Simulation summary

Crystal	Symmetry	Case	Functional	Average volume per atom [Å³ per atom]	lab value
Mo2SSe3	P-3m1	-	PBE+D3(BJ)	19.1	-
Ni5Se8	C2/m	-	PET-OMat-S (machine-learned potential)	17.6	-
ScSb3Se3Te3	Cm	at 1 GPa	LDA	27.5	-
TiNbVN3	P3m1	-0.8% biaxial strain parallel to (11-20)	PBE	9.7	-
4H diamond (C)	P63/mmc	-	SCAN	5.6	C (Fd-3m): volume 5.67 Å³/atom (diffraction)
gallium(III) nitride (GaN)	P63/mmc	-	LDA	14.7	GaN (P63mc): volume 11.52 Å³/atom (diffraction)
Ti3GeO8	P3m1	-	PBEsol	23.6	-
RbKAs2F12	P-1	-	PET-MAD-S 1.6 (machine-learned potential)	14.4	-